DFT results

Li2BiSbSe4 in Imma
functional: HSE
theoretical min. direct gap: 1.92 eV

MgZn2-type ScTc2
functional: anisotropic Eliashberg theory in r²SCAN
anisotropic Eliashberg Tc (r2SCAN): 19.8 K
observed: superconducting temperature 10.9 K

Fe8NiRh3(112) surface in P4/mmm
functional: r²SCAN
surface energy per unit area: 2.37 J/m²

LaAuO2 in R-3m, temperature: 300
functional: Boltzmann equation in PET-MAD, on a structure that the potential relaxed and DFT didn't
directionally averaged lattice contribution to the thermal conductivity at 300 K (MLFF + BTE): 9.51 W/(m K)
largest eigenvalue of the κl tensor at 300 K (MLIP + BTE): 10.95 W/(m K)
lattice thermal conductivity along the least conductive direction at 300 K (BTE, machine-learned potential): 8.79 W/(m K)
lattice thermal conductivity anisotropy ratio κ_max/κ_min at 300 K (BTE, machine-learned potential): 1.25
isotopically pure mean κL at 300 K (MLIP, BTE): 9.51 W/(m K)
average fractional linewidth Γ/ω at T = 300 K from the phonon BTE with an ML potential: 2.60 %